DFT results

[DFT-PBEsol] CaCuS2 in P4/mmm, tetragonal: atomic volume = 19.2 Å³/atom
[WC] PbCl2, sheet, +3% biaxial strain in its plane: strain-induced change in total energy = 6.307 meV atom⁻¹, mean in-plane 2D stress (positive = tensile) = 0.612 N/m
[PBE+D3] InGaNAs in P3m1, trigonal: density of states N(E) averaged over approximately E_F ± 0.2 eV = 0.112 states/eV per atom, arithmetic mean of the Voigt and Reuss shear moduli = 31.09 GPa, Hill Young's modulus E_H = 83.02 GPa, elastic stiffness constant C11 = 128.0 GPa, elastic stiffness constant C12 = 74.08 GPa, elastic stiffness constant C13 = 44.25 GPa
[DFT-r2SCAN] TaWS2Se2 in P3m1, trigonal, biaxial ε_∥ = -0.75%, (0001) plane (remark: doubtful: the average over energy may be far from the value at the Fermi level itself, and can even change the other way): density of states N(E) averaged over approximately E_F ± 0.2 eV = 0.414 states/eV per atom
[optB88-vdW] PtPd2Ni3Si3 in Pm, monoclinic, biaxial ε_∥ = -2%, (001) plane: density of states N(E) averaged over approximately E_F ± 0.2 eV = 0.227 states/eV per atom, strain-induced change in total energy = 5.746 meV atom⁻¹, average in-plane normal stress (+ tensile, − compressive) = -3.747 GPa
[DFT-PBE] RuGe in Pm-3m, cubic, fixed RuSi cell: incompressibility = 336 GPa
[DFT-r2SCAN] La3Ta2N3O4 in I-4m2, tetragonal, -2.25% uniaxial deformation along [110]: lattice parameter a = 4.021 Å, c-axis length = 20.84 Å, mass density = 8.723 g cm⁻³, nearest-neighbor distance averaged over all atoms = 2.169 Å, shortest center-to-vertex distance in the O coordination polyhedron = 2.017 Å, maximum first-shell bond length around oxygen = 2.332 Å
[GFN1-xTB (tight binding)] Ti in Fm-3m, cubic: atomic volume = 18.3 Å³/atom; vs experiment: Ti (P63/mmc): volume 17.66 Å³/atom (diffraction)
[HSE06@PBE] half-Heusler LiMgP, +1% strain along [110], no Poisson relaxation: computed minimum direct band gap = 3.267 eV
[MS2] Ag2NiSn in Fm-3m, on the lattice of Cu2NiSn: density of states N(E) averaged over approximately E_F ± 0.2 eV = 0.342 states/eV per atom, average electron speed at the Fermi level = 9.384 10⁵ m/s, maximum spin magnetic moment on a single atom = 0.000 Bohr magnetons
[DFT-PBE] BaPbZr2O6 in Amm2, orthorhombic: directional harmonic mean hole mass ⟨1/m_h*⟩⁻¹ = 1.624 m₀
[rVV10] PbZnTe2 in P3m1, trigonal: atomic volume = 37.5 Å³/atom